Br6Cs2FeLi (Fm-3m) by HSE -> largest sphere-integrated Fe moment magnitude 4.08 μ_B
MnO2 (Pbcn) by HSE -> largest sphere-integrated Mn moment magnitude 2.55 μ_B [experiment: MnO2 (rutile, P42/mnm): ordered moment 2.34 μB (for Mn, neutron scattering)]
KPbMnCl5 (C2/c) by HSE -> largest sphere-integrated Mn moment magnitude 4.35 μ_B
AgBa4O12Sn3 (Im-3m) by HSE -> largest sphere-integrated Ag moment magnitude 0.34 μ_B, largest sphere-integrated O moment magnitude 0.13 μ_B